r²SCAN0 gives alpha-SnS (space group Pnma, no. 62) a static dielectric constant of 19.7. In experiments on SnS (Pnma), the static permittivity is 32 (orthorhombic, distorted NaCl).
MS2 predicts that Re2P (space group Pnma) has an isotropic shear modulus of 204 GPa, an isotropic Young's modulus of 506 GPa, an isotropic Poisson's ratio of 0.242, an elastic constant C11 of 693 GPa, an elastic constant C12 of 222 GPa and an elastic constant C13 of 207 GPa.
HSE06 gives LaOBr (space group P4/nmm) a formation energy of -3.17 eV/atom.
SCAN predicts that γ-CuI (space group F-43m) has a bulk modulus of 43 GPa. In experiments on it, the bulk modulus is 36.6 GPa (powder, high-pressure neutron diffraction).